{"compound": "monoclinic Hf1 Se6 Ti1 Zr1", "space_group": "No. 8", "system": "constrained to the HfZrTiS6 lattice", "method": "r²SCAN+D3(BJ)", "mean nearest-neighbour distance [Å]": 2.571, "average distance from the Se site to its 3 nearest neighbors [Å]": 2.594}
{"compound": "Mo3S5Se", "space_group": "P3m1", "method": "rev-vdW-DF2", "V/N [A^3/atom]": 18.2}
{"compound": "PtRh3Al4", "space_group": "Im-3m", "system": "on the lattice of PtNi3Al4", "method": "PBEsol+SOC", "calculated bandgap [eV]": 0.00}
{"compound": "monoclinic As1 In4 Sb3", "space_group": "No. 7", "method": "MACE-MPA-0 (machine-learned potential)", "V/N [A^3/atom]": 34.5}
{"compound": "trigonal Ce1 Cs2 I6", "space_group": "No. 164", "method": "PBEsol+U", "orientationally averaged effective hole mass (harmonic average) [m_e]": 0.900}
{"compound": "hexagonal Au5 Ba1", "space_group": "No. 191", "method": "DFT-r2SCAN", "E_f [eV atom⁻¹]": -0.37}
{"compound": "hexagonal Mo1 Re1 Te4", "space_group": "No. 187", "system": "6 GPa", "method": "LDA (VWN)", "calculated bandgap [eV]": 0.00}
{"compound": "tetragonal Mg1 Pd2 Pt1", "space_group": "No. 123", "method": "MS-PBEl", "V/N [A^3/atom]": 15.0}
{"compound": "tetragonal C2 Si2 U3", "space_group": "No. 139", "method": "DFT-HSE06", "remark": "doubtful: it includes the strain energy of another functional's geometry", "E_f [eV atom⁻¹]": -0.50}
{"compound": "monoclinic C6NH6Br3", "space_group": "No. 11", "method": "r²SCAN+D3(BJ)", "V/N [A^3/atom]": 13.7, "experiment": "volume 14.00 Å³/atom (133 K, diffraction)"}
{"compound": "orthorhombic Co1 Ge1 Zr1", "space_group": "No. 62", "system": "-2% [010] uniaxial strain", "method": "PET-OMAD-S (machine-learned potential)", "elastic strain energy [meV per atom]": 2.340, "uniaxial stress (+ tensile, − compressive) [GPa]": -2.461}
{"compound": "orthorhombic S2 Sb1 Sc4", "space_group": "No. 63", "system": "-4.5% biaxial strain parallel to (001)", "method": "DFT-r2SCAN", "V/N [A^3/atom]": 19.5}
{"compound": "orthorhombic Mn1 Te2", "space_group": "No. 64", "system": "+1.6% biaxial strain parallel to (001)", "method": "rev-vdW-DF2", "net magnetization [Bohr magnetons per atom]": 0.95}
{"compound": "orthorhombic Al1 Ga1 Ge2 Mn2", "space_group": "No. 74", "system": "alternating spin-up and spin-down (110) planes", "method": "DFT-PBEsol", "net magnetization [Bohr magnetons per atom]": 0.00}
{"compound": "GaB3N3As", "space_group": "P3m1", "method": "DFT (LDA)", "electronic density of states near the Fermi level (within about 0.2 eV) [states/eV per atom]": 0.111}
{"compound": "trigonal Al3 Co4 Ti2", "space_group": "No. 164", "method": "DFT-PBEsol", "polycrystalline transverse sound velocity [km/s]": 2.921, "elastic Debye temperature θD [K]": 424.2}